Computed values

formula	space group	functional	cell volume per atom [A^3/atom]	measured
BiRuO5	R-3c	r²SCAN+rVV10	11.7	-
Sr$_2$CoTeSe$_5$	#4	r2SCAN meta-GGA	28.2	-
CaAg$_2$WS$_4$	#2	r2SCAN meta-GGA	20.9	-
NiSc$_2$O$_4$	#14	r²SCAN+U	11.1	-
KVSi2O6	Pnma	r²SCAN+U+rVV10	14.2	-
Ba$_3$NiTe$_4$	#187	r2SCAN meta-GGA	46.4	-
AlSi$_3$N$_5$	#11	r2SCAN meta-GGA	10.7	-
Zr$_2$W$_3$B$_3$	#12	r2SCAN meta-GGA	13.2	-
MnFeAl$_2$	#119	r2SCAN meta-GGA	13.3	-
MgIr2Zn5	I4mm	r2SCAN meta-GGA	13.9	-
CuTaF8	P21/c	r²SCAN+rVV10	12.9	-
KCuS	#139	r²SCAN+rVV10	29.2	-
LaCe$_2$YO$_6$	#156	r2SCAN meta-GGA	15.4	-
MgVBe$_2$	#123	r2SCAN meta-GGA	12.4	-
NiGa$_2$ZrN$_4$	#156	r2SCAN meta-GGA	11.2	-
Th3Mo2Os5	P-6m2	r2SCAN meta-GGA	19.2	-
Zr$_2$SiN$_4$	#64	r2SCAN meta-GGA	12.2	-
Au3IrOF4	P-1	r²SCAN+rVV10	14.5	-
V$_2$RuAg	#129	r2SCAN meta-GGA	14.4	-
Ni$_3$GeS$_5$	#156	r²SCAN+rVV10	16.5	-
B$_2$CO	#31	r2SCAN meta-GGA	7.2	-
zabuyelite (Li2CO3)	C2/c	HSE06 hybrid DFT	9.8	volume = 9.74 Å³/atom (diffraction)
ditungsten boride	#140	DFT (PBEsol)	12.1	volume = 12.26 Å³/atom (diffraction)
NiPd$_3$Te	#139	r2SCAN meta-GGA	16.3	-